First-principles data

Mg2SiO4 (P-3m1), +1% biaxial strain in the (0001) plane by PET-OMat-S (machine-learned potential) -> volume 11.0 Å³/atom; vs experiment: unstrained Mg2SiO4 (Pnma): volume = 10.34 Å³/atom (diffraction)